Task: estimate the HSE12s result for the (010) surface of monoclinic SnGe₄Si in Cm (6.1 Å film, hydrogen-capped).
Answer: ionization energy 4.98 eV

Q: What does HSE give for the (100) surface of monoclinic Li₂HgHF₆ in C2/m (8.4 Å film)?
A: The calculated band gap is 0.00 eV.

Q: What does HISS give for a (001)-oriented slab of BaCaSn (about 10 Å thick)?
A: The electron affinity is 1.91 eV.

Q: What does HSE give for the (001) surface of orthorhombic Fe₂GeO₅ in Cmcm (14.2 Å film) (remark: doubtful: it includes the strain energy of another functional's geometry)?
A: The surface energy is 1.47 J/m2.

Q: What does r²SCAN give for Al_{Mn} in orthorhombic Mg₂MnO₃ in Immm (1 in 6)?
A: The lattice constant a is 2.997 Å, the lattice constant b is 4.294 Å, the lattice constant c is 9.068 Å, the mean distance from the doped site to its 6 nearest neighbours is 1.978 Å and the change in volume per atom is -1.084 %.

Task: estimate the r²SCAN+SOC result for VTc in Pm-3m.
Answer: formation energy -0.45 eV/atom

Q: What does r²SCAN give for Zn_{Fe} in tau4-FeAl₃Si₂ in Pbcn (1 in 4)?
A: The substitution energy is 2.91 eV.

Q: What does PET-MAD-S 1.6 (machine-learned potential) give for Heusler ScPd₂Al?
A: The formation energy is -0.98 eV/atom.

Q: What does LDA give for the (100) surface of tetragonal ZrTiSi in P4/nmm (9.4 Å film) (remark: doubtful: it includes the strain energy of another functional's geometry)?
A: The surface energy is 2.50 J/m2.

Task: estimate the rev-vdW-DF2 result for Hg substituting for Au in CsCl-type CsAu in Pm-3m (1 in 16) (remark: doubtful: it includes the strain energy of another functional's geometry).
Answer: substitution energy 0.21 eV

Task: estimate the GGA-PBEsol result for the (100) surface of monoclinic In₆Ga₂Bi in C2/m (9.6 Å film).
Answer: work function 3.94 eV

Task: estimate the r²SCAN+D3(BJ) result for ZrSnS4 in C2/m.
Answer: volume 23.0 Å³/atom

Q: What does PET-OMAD-S (machine-learned potential) give for the (110) surface of TaNb3Ru4 in P4/mmm (6.4 Å film)?
A: The surface energy is 2.42 J/m2.

Task: estimate the HSEsol+SOC result for the (010) surface of VNiGe in P21/m (4.0 Å film) (remark: doubtful: it includes the strain energy of another functional's geometry).
Answer: surface energy 2.21 J/m2

Q: What does SevenNet-0+D3(BJ) (machine-learned potential) give for trigonal Mg₂SiO₄ in P3̄m1?
A: The elastic constant C44 is 77.24 GPa, the Poisson's ratio (Hill average) is 0.251, the longitudinal speed of sound in a polycrystal is 7.972 km/s, the transverse speed of sound in a polycrystal is 4.596 km/s and the elastic Debye temperature is 694.8 K.
As measured, Mg2SiO4 (Pnma) has a Poisson's ratio of 0.242 (296 K, quoted from Chung) and a longitudinal speed of sound of 8.58 km/s (298 K). As measured, Mg2SiO4 (forsterite (olivine), Pnma) has a transverse speed of sound of 5.02 km/s. As measured, Mg2SiO4 (forsterite, Pnma) has a Debye temperature of 760 K (approximate value).

Task: estimate the HSE result for the (110) surface of cubic Fr₂ScAgCl₆ in Fm3̄m (11.0 Å film).
Answer: surface energy 0.17 J/m2